formula & space group & system & theory & remark & result & experiment \\
\hline
NbMoCN & R3m & - & PET-MAD-S 1.6 (machine-learned potential) & - & G$_{Hill}$ 88.79 GPa; Young's modulus E in the Hill approximation 240.5 GPa; elastic stiffness coefficient c$_{11}$ 393.0 GPa; elastic stiffness coefficient c$_{12}$ 235.4 GPa; elastic stiffness coefficient c$_{13}$ 206.6 GPa; elastic stiffness coefficient c$_{33}$ 396.4 GPa & - \\
Ge$_{3}$Si$_{5}$ & Amm2, No. 38 & - & GFN1-xTB (tight binding) & - & mean atomic volume 23 Å³/atom & - \\
ScGaAl$_{2}$P$_{4}$ & P4/mmm, No. 123 & - & optB88-vdW & - & electronic DOS in a window of about ±0.2 eV centered on the Fermi energy 0.290 states/eV per atom & - \\
Mg$_{2}$VO$_{4}$ & Fd$\bar{3}$m, No. 227 & spins antiparallel between neighbouring (001) planes & PBE+U & doubtful: it includes the strain energy of another functional's geometry & total energy referenced to the ferromagnetically initialised calculation 61.26 meV per V atom & - \\
Y$_{2}$Sc$_{2}$GaN$_{5}$ & I4/mmm, No. 139 & - & PET-OMAD-S (machine-learned potential) & - & mean atomic volume 12 Å³/atom & - \\
SrCaHfPbO$_{6}$ & F$\bar{4}$3m, No. 216 & - & revTPSS & - & calculated energy gap 2.8 eV & - \\
ScGa2AlN4 & P-42m & - & r²SCAN & without LO-TO splitting & highest Γ-point phonon frequency 710 cm^-1 & - \\
InGaSSe & R3m, No. 160 & - & PBE+D3 & - & electron effective mass 0.13 m_e & - \\
β′-MoO3 & P21/c & -1% biaxial strain in the (001) plane & PBEsol & - & distance from O to its farthest first-shell neighbor 1.894 angstrom; ε$_{zz}$ (z normal to the (001) plane) 0.223 % & - \\
rock-salt ScSb & Fm-3m & - & PBEsol & - & mean atomic volume 24 Å³/atom & volume = 25.14 Å³/atom (diffraction) \\
Ga$_{2}$PAs & Cm, No. 8 & -0.8% strain applied along the [001] axis & PBEsol & - & electron effective mass 0.16 m_e & - \\
Cd$_{2}$SeTe & P$\bar{4}$m2, No. 115 & -2.4% equibiaxial strain in (001) & mBJ & - & calculated energy gap 1.6 eV & - \\